Compound  Symmetry  System  Method  Result  measured
Ti₃HfCN₂  Imm2, no. 44  -  MACE-MPA-0 (machine-learned potential)  lowest optical phonon at the zone centre (negative if imaginary) 181.9 cm⁻¹  -
SiH3Cl  Pmn21  -  PET-MAD-S 1.6+D3(BJ) (machine-learned potential)  volume 16.1 Å³/atom  -
Cr3SnGe2  P6/mmm  -  vdW-DF-C09  density of states within about 0.2 eV of the Fermi level 0.907 states/eV per atom  -
AgPdRhZr  Pmmm, no. 47  -  PET-MAD-S 1.6 (machine-learned potential)  formation energy -0.56 eV/atom  -
AlB2-type CaSi₂  -  at 5 GPa  mBEEF  volume 19.1 Å³/atom  CaSi2 (P-3m1) at ambient pressure: volume 22.25 Å³/atom (diffraction)
CuBC₄N₄  P4̄3m, no. 215  +1.2% biaxial strain in the (111) plane  PET-OMAD-S (machine-learned potential)  volume 15.5 Å³/atom  -
Ca₅OSe₄  I4̄m2, no. 119  -  hybrid DFT (HSE06)  volume 29.9 Å³/atom  -
SnNi₄SiO₈  F4̄3m, no. 216  at 2 GPa  vdW-DF  largest spin moment on one atom 1.567 μB  -